When hexagonal Ti₂NiAl₃ (P6₃/mmc, no. 194) is calculated with r2SCAN meta-GGA, the volume is 14.8 Å³/atom. We ran r2SCAN meta-GGA on orthorhombic Th₂Pt₂In (Cmmm, no. 65) and found that its volume is 24.7 Å³/atom. In the lab, Al(OH)3 (P21/c) shows a volume of 7.39 Å³/atom (diffraction). When rhombohedral Al(OH)₃ (R3c, no. 161) is calculated with r2SCAN+rVV10, the volume is 6.8 Å³/atom. Experimentally, VOBr (Pmmn) has a volume of 17.92 Å³/atom (diffraction). We ran r2SCAN+U on rhombohedral VOBr (R3̄m, no. 166) and found that its volume is 16.7 Å³/atom. In the lab, MnIr (P4/mmm) shows a volume of 13.53 Å³/atom (diffraction). We ran r2SCAN meta-GGA on tetragonal MnIr (I4₁/amd, no. 141) and found that its volume is 13.6 Å³/atom. When orthorhombic CuBe₃S₄ (Pmm2, no. 25) is calculated with r2SCAN+rVV10, the volume is 15.0 Å³/atom. Measurements on Cs2LiVO4 (Cmc21) find a volume of 19.02 Å³/atom (diffraction). When cubic Cs₂LiVO₄ (F4̄3m, no. 216) is calculated with GGA-PBE, the volume is 19.0 Å³/atom. We ran r2SCAN meta-GGA on hexagonal NbMnGa (P6̄2m, no. 189) and found that its volume is 15.7 Å³/atom.